Simulation summary

[DFT-PBEsol] Co4Pt3Ni (Immm, no. 71), (010) face, 9.3 Å film: calculated Eg = 0.00 eV
[HISS] CoPd2 (C2/m), (100) surface, 9.7 Å film: calculated Eg = 0.00 eV
[DFT (r2SCAN)] Cu4Cd2HfSnS8 (Amm2): calculated Eg = 0.73 eV
[hybrid DFT (HSE06)] Ga2Al3P2Sb3 (Cm): calculated Eg = 0.96 eV
[hybrid DFT (HSE06)] BaMgAgGe2 (I-4m2, no. 119), (100) face, 4.5 Å film: calculated Eg = 0.00 eV
[hybrid DFT (HSE06)] Zn2Lu2AlGaSe2Te6 (P1, no. 1): calculated Eg = 1.65 eV
[PBEsol+DMFT] HfNbSe2Te2 (Cm, no. 8): calculated Eg = 0.00 eV
[hybrid DFT (HSE06)] GeO2 (C2/c, no. 15): calculated Eg = 5.15 eV; vs measured: GeO2 (rutile, P42/mnm): band gap = 4.68 eV (10 K, optical absorption)